Task: estimate the r²SCAN result for VTa2TiC3 (R3m).
Answer: average volume per atom 11.6 Å³ per atom

Q: What does rVV10 give for C11H12FIN4O3 (P1) (at 2 GPa)?
A: The average volume per atom is 8.9 Å³ per atom.
When C11H12FIN4O3 (P1) at ambient pressure is measured, the volume is 10.30 Å³/atom (293 K, diffraction).

Q: What does HSE06 give for Sr4GeS5 (I4/m)?
A: The average volume per atom is 26.1 Å³ per atom.

Task: estimate the PET-OMat-S (machine-learned potential) result for Al4Ni2Mn (R-3m).
Answer: average volume per atom 13.5 Å³ per atom

Task: estimate the HISS result for orthorhombic CuSrO2 (uniaxially strained by +1% along [010]).
Answer: average volume per atom 13.8 Å³ per atom

Q: What does LDA give for PtPd2Cu (P4/mmm)?
A: The average volume per atom is 13.6 Å³ per atom.

Task: estimate the PBEsol result for TiYBr6 (Fm-3m).
Answer: average volume per atom 36.9 Å³ per atom

Task: estimate the PET-OMAD-S (machine-learned potential) result for Ga4NAs2P (R3m) (pressurized to 2.5 GPa).
Answer: average volume per atom 18.5 Å³ per atom

Q: What does MACE-MPA-0 (machine-learned potential) give for La2Zn3Cd5 (C2)?
A: The average volume per atom is 24.0 Å³ per atom.

Task: estimate the HSE06+D3(BJ) result for C12H24N2S2 (P-1) (pressurized to 1.5 GPa).
Answer: average volume per atom 8.0 Å³ per atom

Task: estimate the PET-OMat-S (machine-learned potential) result for Cr2Ta (Fd-3m).
Answer: average volume per atom 13.9 Å³ per atom
Experimentally, Cr2Ta (P63/mmc) has a volume of 14.11 Å³/atom (diffraction).

Task: estimate the EAM (force field) result for A15 AuZr3.
Answer: average volume per atom 23.0 Å³ per atom
As measured, it has a volume of 20.64 Å³/atom (diffraction).

Q: What does r²SCAN give for CsB3S5 (P1) (-1.5% uniaxial strain along [100])?
A: The average volume per atom is 23.7 Å³ per atom.

Task: estimate the PBEsol result for K7NaO4 (Imm2).
Answer: average volume per atom 24.1 Å³ per atom

Task: estimate the r²SCAN result for MnRb2F6 (P63mc) (ferromagnetic (0001) sheets with alternating magnetization).
Answer: average volume per atom 16.0 Å³ per atom
Measurements on MnRb2F6 (P63mc) find a volume of 15.67 Å³/atom (diffraction).

Q: What does EAM (force field) give for NiPd2Fe (I4/mmm)?
A: The average volume per atom is 13.3 Å³ per atom.

Q: What does SevenNet-l3i5 (machine-learned potential) give for CuBaO6I (P312)?
A: The average volume per atom is 15.4 Å³ per atom.

Q: What does r²SCAN give for SnCuNi2 (Fm-3m) (-2% isotropic strain within the (111) plane)?
A: The average volume per atom is 12.6 Å³ per atom.
Experiment gives unstrained SnCuNi2 (Fm-3m) a volume of 13.05 Å³/atom (diffraction).

Q: What does HSE06 give for TiHf2O5 (Cmc21) (pressurized to 4 GPa)?
A: The average volume per atom is 13.4 Å³ per atom.

Task: estimate the PBEsol result for Cu3SbS4 (P-43m) (-2% isotropic strain within the (110) plane).
Answer: average volume per atom 18.7 Å³ per atom
When unstrained Cu3SbS4 (I-42m) is measured, the volume is 19.55 Å³/atom (diffraction).

Task: estimate the r²SCAN result for TaFeBa2O6 (P4/mmm) (P4/mmm-type order, 33% pairs of dissimilar atoms).
Answer: average volume per atom 13.5 Å³ per atom

Task: estimate the r²SCAN result for monteponite (CdO).
Answer: average volume per atom 13.2 Å³ per atom
Experimentally, it has a volume of 12.95 Å³/atom (diffraction).

Q: What does PET-MAD-S 1.6 (machine-learned potential) give for Sc4PAsBi2 (P2/m) (P2/m-type order, 46% pairs of dissimilar atoms)?
A: The average volume per atom is 23.0 Å³ per atom.

Task: estimate the HSE06+D3(BJ) result for C3H6N8O6 (P-1) (at 2 GPa).
Answer: average volume per atom 9.0 Å³ per atom
When C3H6N8O6 (P-1) at ambient pressure is measured, the volume is 10.13 Å³/atom (298 K, diffraction).

Task: estimate the r²SCAN result for Ag3Cd (P63/mmc) (+0.75% isotropic strain within the (0001) plane).
Answer: average volume per atom 18.1 Å³ per atom

Q: What does PET-OMAD-S (machine-learned potential) give for CuZr2AsP (P3m1) (pressurized to 7.5 GPa)?
A: The average volume per atom is 16.0 Å³ per atom.

Task: estimate the r²SCAN+D3(BJ) result for Al2In4NAs5 (P3m1) (pressurized to 3 GPa).
Answer: average volume per atom 23.0 Å³ per atom

Q: What does HSE06 give for AgAuCl6 (P312) (+0.75% isotropic strain within the (0001) plane)?
A: The average volume per atom is 25.2 Å³ per atom.

Q: What does r²SCAN give for scheelite-type VScO4 (+1% isotropic strain within the (001) plane)?
A: The average volume per atom is 10.6 Å³ per atom.
In the lab, unstrained VScO4 (I41/amd) shows a volume of 11.72 Å³/atom (diffraction).

Task: estimate the PBEsol result for Ir3Co (Pm-3m) (+2.4% isotropic strain within the (001) plane).
Answer: average volume per atom 13.5 Å³ per atom

Q: What does r²SCAN give for PbAg8 (I4/mmm)?
A: The average volume per atom is 18.5 Å³ per atom.

Task: estimate the PET-OMAD-S (machine-learned potential) result for Ru4OsCrTa6 (Immm) (pressurized to 1.5 GPa).
Answer: average volume per atom 15.2 Å³ per atom